Calculated properties

At the r2SCAN+D3 level, Sn2Hg3K2S8 [Aea2, No. 41] shows a lattice constant a of 19.594 Å, a lattice constant b of 9.956 Å and a lattice constant c of 8.354 Å. In experiments on it, a = 19.563, b = 9.853, c = 8.467 Å (single crystal, single-crystal X-ray diffraction, on the paper's own axes).

At the r2SCAN0 level, zinc-blende CuCl [F-43m] shows a lattice constant a of 5.402 Å. In the lab, it shows a = 5.406 Å (γ, cubic, 298 K).